Q: What does HSE give for Sc2AlIn3N6 (C2/m) (+3.38% shear strain between [100] and [010])?
A: The calculated minimum vertical band gap is 3.374 eV.

Q: What does HSE06@PBE give for tetragonal ordered Ba0.5Ca0.5F2 (#123) (in the BaSrF4 lattice)?
A: The calculated minimum vertical band gap is 8.250 eV.

Q: What does GGA-PBEsol give for a nanosheet of ordered AlSe0.75S0.25?
A: The calculated minimum vertical band gap is 2.037 eV.

Task: estimate the GW (G0W0@PBE) result for zinc-blende AlSb (-3.6% (001) biaxial strain, out-of-plane dimension fixed).
Answer: calculated minimum vertical band gap 2.577 eV
Measurements on unstrained AlSb (F-43m) find a smallest direct gap of 2.3 eV (300 K).

Task: estimate the PW91 result for NaCl-type BaSe (+0.8% (001) biaxial strain).
Answer: calculated minimum vertical band gap 2.245 eV
Measurements on unstrained BaSe (NaCl type, Fm-3m) find a smallest direct gap of 3.66 eV (single crystal, 2 K, direct gap at X point).

Q: What does HSE give for cubic SrTiO3 (Pm-3m) (+1.6% biaxial strain in the (001) plane)?
A: The calculated minimum vertical band gap is 3.556 eV.
Experiment gives unstrained SrTiO3 (Pm-3m) a smallest direct gap of 3.74 eV (photoelectrolysis quantum efficiency).

Q: What does LDA give for tetragonal ordered Cs0.5Li0.5PbCl3 (#123) (at 4.5 GPa)?
A: The calculated minimum vertical band gap is 1.836 eV.

Task: estimate the HSE06+D3(BJ) result for monoclinic AuGaI4 (#12) (at 3 GPa).
Answer: calculated minimum vertical band gap 1.272 eV

Q: What does rev-vdW-DF2 give for 2H-MoTe2?
A: The calculated minimum vertical band gap is 1.026 eV.
In the lab, it shows a smallest direct gap of 1.06 eV (spectroscopic ellipsometry).

Task: estimate the HSE result for cubic Ba2LaPO6 (#225).
Answer: calculated minimum vertical band gap 5.765 eV

Task: estimate the GW (G0W0@PBE) result for trigonal Mg3S2Se (#164) (-2% (11-20) biaxial strain).
Answer: calculated minimum vertical band gap 4.448 eV

Task: estimate the HSE result for cubic YIn3N4 (#221) (remark: doubtful: the step to a band edge, which was taken from another method's bands, may not hold here).
Answer: calculated minimum vertical band gap 0.710 eV

Q: What does PBE+D3(BJ) give for monoclinic SnPbCd2Zn4Te8 (#6) (-2.4% (010) biaxial strain)?
A: The calculated minimum vertical band gap is 1.284 eV.

Q: What does HSE give for a sheet of GaSb3Te6 (remark: doubtful: the step to a band edge, which was taken from another method's bands, may not hold here)?
A: The calculated minimum vertical band gap is 0.754 eV.

Q: What does PBE+D3(BJ) give for SnMgO2 (P4mm)?
A: The calculated minimum vertical band gap is 1.926 eV.

Task: estimate the GGA-PBEsol result for TiSiO4 (P-3m1).
Answer: calculated minimum vertical band gap 3.281 eV